Simulation summary

| formula | space group | system | experiment | method | remark | result |
|---|---|---|---|---|---|---|
| intermetallic RhNiCuSn | F-43m | using the RhNiCuGa cell parameters | - | AM05 | - | mean Fermi velocity 4.997 10⁵ m/s |
| Cu2ZnGeTe2Se2 | P1 | - | - | HSE | - | calculated band gap 0.99 eV |
| Li2PbGeTe2SSe | Cm | - | - | GGA-PBEsol | - | calculated band gap 0.98 eV |
| In3Al3P2Sb4 | P3m1 | at 6 GPa | - | optB88-vdW | - | calculated band gap 0.00 eV |
| Pb4Se5S3 | Cm | - | - | LDA | doubtful: it includes the strain energy of another functional's geometry | formation energy -0.02 eV/atom |
| BeCdSi2As4 | I-4 | ε_[001] = -0.75%, uniaxial | - | r²SCAN | without LO-TO splitting | highest zone-center phonon frequency 472 cm-1 |
| Ga2BP3 | P3m1 | - | - | HSE | - | calculated smallest direct gap 1.717 eV |
| intermetallic MnAl5 | P-62m | biaxially strained by +1.5% in the (0001) plane, cell otherwise fixed | - | vdW-DF3-opt1 | - | lowest optical phonon at the zone centre (negative if imaginary) 155.8 cm⁻¹ |
| ordered In0.25Ga0.25Al0.5Sb0.75As0.25 | Cm | - | - | GGA-PBEsol | - | mean distance from As to its 6 nearest neighbours 2.678 Å; mean distance from Sb to its 6 nearest neighbours 2.916 Å |
| Na3ClBr2 | P-3m1 | - | - | HSE | - | formation energy -1.81 eV/atom |
| barium zinc bismuth hydride (BaZnBiH) | P3m1 | - | - | r2SCAN-L | - | mean electron effective mass 0.05 m_e |
| hafnium tantalum nitride (HfTaN) | P3m1 | using the HfZrN cell parameters | - | r²SCAN | - | mean distance to the nearest neighbour 2.281 Å; mean distance from the Ta site to its 3 nearest neighbours 2.272 Å |
| alpha-Pt2Si | - | ε_biax = -2.4% in the (100) plane | - | PET-OMAD-S (machine-learned potential) | doubtful | energy relative to the unstrained cell 14.66 meV/atom; mean in-plane stress, positive in tension -6.964 GPa |
| potassium yttrium bismuth sulfide (K2YBiS4) | P2/m | - | - | HSE | without LO-TO splitting | highest zone-center phonon frequency 268 cm-1 |
| titanium iridium silicide (Ti2IrSi2) | P4/mbm | - | - | WC | - | density of states within about 0.2 eV of the Fermi level 0.528 states/eV per atom |
| intermetallic Rh2AgZn3 | Cmmm | - | - | HSE | - | volume 14.1 Å³/atom |
| intermetallic Mg2PdAl | P63/mmc | - | - | PET-OMat-S (machine-learned potential) | - | lowest optical phonon at the zone centre (negative if imaginary) 84.39 cm⁻¹ |
| intermetallic CeAg2Cd | Fm-3m | - | - | r²SCAN | - | net magnetic moment 0.34 μB/atom |
| magnesium aluminum sulfide (MgAl2S4) | R-3m | - | MgAl2S4 (Pnma): band gap = 4.33 eV (single crystal, 13 K, optical absorption) | r2SCAN+rVV10 | - | calculated smallest direct gap 2.780 eV |
| intermetallic TiPt6Pd | P4/mmm | ε_biax = -2% in the (001) plane | - | r²SCAN | - | calculated band gap 0.00 eV |
| barium rhodium aluminum silicide (BaRhAl4Si2) | P4/mmm | - | - | PET-OMat-S (machine-learned potential) | - | formation energy -0.51 eV/atom |
| intermetallic Mo4Cu | P-1 | - | - | PET-OMAD-S (machine-learned potential) | - | volume 14.7 Å³/atom |
| NbBrCl | P3m1 | - | - | LDA | - | density of states within about 0.2 eV of the Fermi level 0.456 states/eV per atom; mean Fermi velocity 5.158 10⁵ m/s; shear modulus (Hill average) 16.36 GPa; Young's modulus (Hill average) 44.20 GPa; elastic constant C11 141.9 GPa; elastic constant C12 64.54 GPa |
| ordered MgMnSi0.75Ge0.25 | I4mm | - | - | GGA-PBEsol | not the ground state | density of states within about 0.4 eV of the Fermi level 0.547 states/eV per atom; spin polarisation near the Fermi level -9.41 %; shear modulus (Hill average) 54.71 GPa; Young's modulus (Hill average) 138.6 GPa; highest zone-centre vibration of the computed cell 377.2 cm⁻¹; largest spin moment on one atom 1.802 μB |